PbSi7C2Ge6 (Imm2), -0.8% uniaxial strain along [001] by MACE-MPA-0 (machine-learned potential) (remark: without LO-TO splitting) → maximum zone-center phonon frequency (no LO-TO splitting) 486 cm⁻¹
tetragonal ScZn2LiSe4 (I-42m) by DFT-r2SCAN (remark: without LO-TO splitting) → maximum zone-center phonon frequency (no LO-TO splitting) 349 cm⁻¹
tetragonal CdSe (cadmium selenide) (P42/mnm) by HSE12 (remark: without LO-TO splitting) → maximum zone-center phonon frequency (no LO-TO splitting) 192 cm⁻¹
M'-LuTaO4 (P2/c) by DFT-r2SCAN (remark: without LO-TO splitting) → maximum zone-center phonon frequency (no LO-TO splitting) 823 cm⁻¹
rhombohedral RuLaBa2O6 (R-3) by SevenNet-0 (machine-learned potential) (remark: not the ground state; without LO-TO splitting) → maximum zone-center phonon frequency (no LO-TO splitting) 698 cm⁻¹
monoclinic Ga3In3SSe5 (Cm), +1.5% biaxial strain in the (001) plane, other dimensions held by SevenNet-0+D3(BJ) (machine-learned potential) (remark: without LO-TO splitting) → maximum zone-center phonon frequency (no LO-TO splitting) 280 cm⁻¹
cubic WSe3 (tungsten triselenide) (Pm-3m), +1.6% biaxial strain in the (001) plane by vdW-DF-cx (remark: doubtful: the k-mesh, or the interpolation on it, may be too coarse; without LO-TO splitting) → maximum zone-center phonon frequency (no LO-TO splitting) 248 cm⁻¹
rhombohedral Ga2InB2Sb5 (R3m) by DFT-r2SCAN (remark: without LO-TO splitting) → maximum zone-center phonon frequency (no LO-TO splitting) 540 cm⁻¹
AcHgO6I (P312), +2% biaxial strain in the (10-10) plane by DFT-PBEsol (remark: without LO-TO splitting) → maximum zone-center phonon frequency (no LO-TO splitting) 676 cm⁻¹
rhombohedral SnNa2GeI6 (R3) by DFT-r2SCAN (remark: doubtful: this method may have relaxed the cell to another structure than the given one; without LO-TO splitting) → maximum zone-center phonon frequency (no LO-TO splitting) 167 cm⁻¹
Sc4SiSe3 (I4/mmm), +2% uniaxial strain along [100], other dimensions held by DFT-PBEsol (remark: without LO-TO splitting) → maximum zone-center phonon frequency (no LO-TO splitting) 359 cm⁻¹
orthorhombic NaSnCl3 (sodium tin trichloride) (Cmc21) by r2SCAN+rVV10 (remark: without LO-TO splitting) → maximum zone-center phonon frequency (no LO-TO splitting) 255 cm⁻¹
rhombohedral Bi2PbS4 (R-3m) by DFT (LDA) (remark: without LO-TO splitting) → maximum zone-center phonon frequency (no LO-TO splitting) 258 cm⁻¹
TiCuAg (I4mm) by HSE12s (remark: without LO-TO splitting) → maximum zone-center phonon frequency (no LO-TO splitting) 233 cm⁻¹
tetragonal AlZn3Ni4 (I4/mmm), at 5 GPa by HSE03 (remark: without LO-TO splitting) → maximum zone-center phonon frequency (no LO-TO splitting) 340 cm⁻¹
MgGeZn2O4 (Pmm2) by rVV10 (remark: without LO-TO splitting) → maximum zone-center phonon frequency (no LO-TO splitting) 582 cm⁻¹
tetragonal Cd3SeTe2 (I-4m2) by DFT-PBEsol (remark: without LO-TO splitting) → maximum zone-center phonon frequency (no LO-TO splitting) 168 cm⁻¹
tetragonal Zn2AuCaSi (I4mm), -1.2% uniaxial strain along [100] by DFT-PBEsol (remark: without LO-TO splitting) → maximum zone-center phonon frequency (no LO-TO splitting) 342 cm⁻¹
MgZr3 (I4/mmm), -0.75% biaxial strain in the (001) plane by EAM (force field) (remark: without LO-TO splitting) → maximum zone-center phonon frequency (no LO-TO splitting) 299 cm⁻¹
chalcopyrite magnesium silicon nitride (I-42d) by DFT-r2SCAN (remark: without LO-TO splitting) → maximum zone-center phonon frequency (no LO-TO splitting) 887 cm⁻¹ [measured: MgSiN2 (wurtzite-derived orthorhombic, Pna21): highest zone-centre phonon 1026 cm⁻¹ (powder, Raman)]
rhombohedral InBi3S6 (R3m) by HSE06+D3(BJ) (remark: without LO-TO splitting) → maximum zone-center phonon frequency (no LO-TO splitting) 291 cm⁻¹
HfTiNS (P-3m1) by DFT-PBEsol (remark: without LO-TO splitting) → maximum zone-center phonon frequency (no LO-TO splitting) 571 cm⁻¹
tetragonal ordered Sc0.5In0.5N (P4/nmm) by DFT-PBEsol (remark: without LO-TO splitting) → maximum zone-center phonon frequency (no LO-TO splitting) 586 cm⁻¹
tetragonal AuPt2Mg3 (P4/mmm), +0.75% biaxial strain in the (110) plane by DFT-r2SCAN (remark: without LO-TO splitting) → maximum zone-center phonon frequency (no LO-TO splitting) 313 cm⁻¹